Computed values

[PET-OMAD-S (machine-learned potential)] As2 B5 P2 Sb1 (Imm2): frequency of the lowest Γ-point optical mode (negative values denote imaginary frequencies) = 116.7 cm^-1, direction-averaged lattice contribution to the thermal conductivity at room temperature = 113.2 W/(m K), κ_l,avg (300 K, no isotope scattering) = 121.0 W/(m K)
[PBEsol+DMFT] ordered MnAl₀.₇₅In₀.₂₅ (I4/mmm): computed bandgap energy = 0.00 eV
[PET-OMat-S (machine-learned potential)] N1 Sc2 Zn1 Zr1 (P4/mmm) (remark: without LO-TO splitting): maximum zone-center phonon frequency (no LO-TO splitting) = 541 cm^-1
[AK13] In2 S2 Se1 (I4₁md): ε_∞ (isotropic average) = 4.051, n_∞ (orientational average) = 2.013, optical anisotropy Δn (n_e − n_o) = -0.036
[PET-OMat-S (machine-learned potential)] Hg2 Se2 Te1 Zn1 (I-4m2) (remark: without LO-TO splitting): maximum zone-center phonon frequency (no LO-TO splitting) = 176 cm^-1
[rVV10] Al1 Au1 S2 (Pccm): electron band mass = 0.36 mₑ
[DFT-HSE06] Ge1 Ir1 Si1 (Pmn2₁): volume per atom = 16.1 Å^3/atom
[DD-r2SCANH] C1 Cs1 (Immm): computed E_g (direct) = 5.701 eV
[PET-OMAD-S (machine-learned potential)] ordered Ga₀.₈Al₀.₂P (I-4): elastic stiffness c44 = 57.76 GPa, Poisson's ratio ν_H in the Hill approximation = 0.264, H_V (empirical estimate) = 6.701 GPa, aggregate compressional wave velocity V_P = 6.044 km s⁻¹, transverse acoustic velocity v_T in polycrystalline form = 3.421 km s⁻¹, θ_D from the mean sound velocity = 416.1 K
[PBEsol0] ordered Ge₀.₅Si₀.₅C (R3m), +3.6% [1-100]/[0001] shear strain: computed E_g (direct) = 3.091 eV
[DFT-PBEsol] Cr1 Ir8 Mo1 (P4/m): E_f = -0.15 eV/atom
[DFT-r2SCAN] HfTiO4 (P2/c): ρ_calc = 6.357 g/cm^3, mean NN distance = 1.951 Å, a = 5.474 Å, unit cell dimension b = 5.486 Å, unit-cell parameter c = 5.733 Å, conventional unit cell angle β = 118.2 °; vs measured: HfTiO4 (Pbcn): density 7.21 g/cm³
[DFT-PBEsol] Cu4 P1 (I4/m): ρ_calc = 8.200 g/cm^3, mean NN distance = 2.444 Å, a = 5.616 Å, unit-cell parameter c = 3.662 Å, average distance from the P site to its 12 nearest neighbors = 2.538 Å
[DFT-PBEsol] Br5 I1 Tl2 Zr1 (I4mm): electron band mass = 1.13 mₑ
[DFT-r2SCAN] Pt1 Si1 V1 (P6₃/mmc): volume per atom = 14.3 Å^3/atom
[AM05] C16 Al₂Cu: volume per atom = 14.4 Å^3/atom; vs measured: volume 14.96 Å³/atom (diffraction)